First-principles data

Within HSE06@PBE, rhombohedral CdSe2Zn [No. 160] (at the lattice parameters of MgZnSe2) is found to have a calculated minimum direct band gap of 1.722 eV. Experimentally, unstrained CdSe2Zn (alloy, F-43m) has a band gap of 2.1 eV (experimental value quoted from Adachi's 2009 compilation).
Within HSE06@PBE, MgZnSiO4 [Imma] (+2.4% uniaxial strain along [010]) is found to have a calculated minimum direct band gap of 5.017 eV.
Within HSE06@PBE, a 2D slab of Hf2S10Zr3 (under an in-plane biaxial strain of +1.2%) is found to have a calculated minimum direct band gap of 2.394 eV.
KBiTi2O6 [Fm-3m] was studied in HSE06+D3(BJ)-ATM, where its calculated minimum direct band gap equals 3.255 eV. Measurements on K0.5Bi0.5TiO3 (alloy, P4mm) find an optical gap of 3.01 eV (ceramic, direct-gap Tauc plot, UV-visible Tauc plot).